DFT results

## tungsten trifluoride [C2/m], +0.8% isotropic strain within the (001) plane
rVV10 results
mean atomic volume: 12.3 A^3/atom

## BaRaCaWO6 [F-43m]
DFT-PBEsol results
mean atomic volume: 14.9 A^3/atom

## NaBa4CuC2O10 [I-42m]
DFT (r2SCAN) results
mean atomic volume: 14.5 A^3/atom

## LiCuSc2Se4 [I-42m]
rev-vdW-DF2 results
mean atomic volume: 25.3 A^3/atom

## BaZn2MgSi2O8 [P-3]
DFT-PBEsol results
mean atomic volume: 11.6 A^3/atom

## Ni2AlSi [Fm-3m]
DFT-PBEsol results
mean atomic volume: 11.2 A^3/atom

## chalcopyrite silver indium selenide
HISS results
mean atomic volume: 27.9 A^3/atom
observed: volume = 27.27 Å³/atom (diffraction)

## sphalerite zinc selenide, +2% isotropic strain within the (110) plane
TM results
mean atomic volume: 22.8 A^3/atom
observed: unstrained ZnSe (F-43m): volume = 22.55 Å³/atom (diffraction)

## AuS2Br [C222_1]
rev-vdW-DF2 results
mean atomic volume: 26.6 A^3/atom

## TiHf3SSe7 [P3m1]
DFT (LDA) results
mean atomic volume: 22.0 A^3/atom

## Pt5Cd [Cmmm]
DFT-PBEsol results
mean atomic volume: 15.5 A^3/atom

## Ca2Mn2Rh2As3P [C2]
r2SCAN+rVV10 results
mean atomic volume: 16.7 A^3/atom